Calculations on MoPtCu (P-6m2, #187) with SCAN+rVV10 yield a volume of 13.7 Å³/atom.
With r2SCAN, we obtain for wurtzite InP (P63mc, #186) (-4.5% biaxial strain in the (10-10) plane) a volume of 24.3 Å³/atom. When unstrained InP (F-43m) is measured, the volume is 25.03 Å³/atom (diffraction).
Calculations on AuGaSTe (I212121) with r2SCAN yield a volume of 25.5 Å³/atom.
With r2SCAN+rVV10, we obtain for Zr2S3Te (P3m1) (-0.5% biaxial strain in the (0001) plane) a volume of 24.6 Å³/atom.
With r2SCAN+D3(BJ)-ATM, we obtain for CaCdZn2Te4 (R3m, #160) a volume of 33.2 Å³/atom.
With PET-OMAD-S (machine-learned potential), we obtain for CdZn2SSe2 (Cm, #8) (+1% uniaxial strain along [100]) a volume of 23.1 Å³/atom.
Calculations on K2AlF5 (P4/mmm, #123) with sX-LDA yield a volume of 14.7 Å³/atom. As measured, it has a volume of 16.45 Å³/atom (diffraction).
With LDA, we obtain for 2H-AuAlO2 a volume of 10.9 Å³/atom.
Calculations on In2O3 (P63/mmc, #194) (at 2 GPa) with HSE06 yield a volume of 13.2 Å³/atom. Experiment gives In2O3 (R-3c) at ambient pressure a volume of 12.61 Å³/atom (diffraction).
With HISS, we obtain for 3R-CuInO2 a volume of 13.5 Å³/atom. When it is measured, the volume is 13.60 Å³/atom (diffraction).
Calculations on Tl3AsSe3 (R3m, #160) with LDA yield a volume of 26.9 Å³/atom. Experiment gives it a volume of 28.50 Å³/atom (diffraction).
Calculations on Sc3S4 (I4/mmm, #139) (+1.6% biaxial strain in the (100) plane) with AM05 yield a volume of 19.6 Å³/atom.
With MACE-MPA-0 (machine-learned potential), we obtain for Ba2Sb2O5 (P21/c, #14) a volume of 18.6 Å³/atom.
Calculations on Rb3NbSe4 (I-43m) with TPSSh yield a volume of 37.6 Å³/atom.
Calculations on Ge3Sn6C (R3m, #160) (at 3 GPa) with LDA yield a volume of 24.7 Å³/atom.
Calculations on SrLa2Hg3 (P4/mmm, #123) with PBEsol+D3(BJ) yield a volume of 27.5 Å³/atom.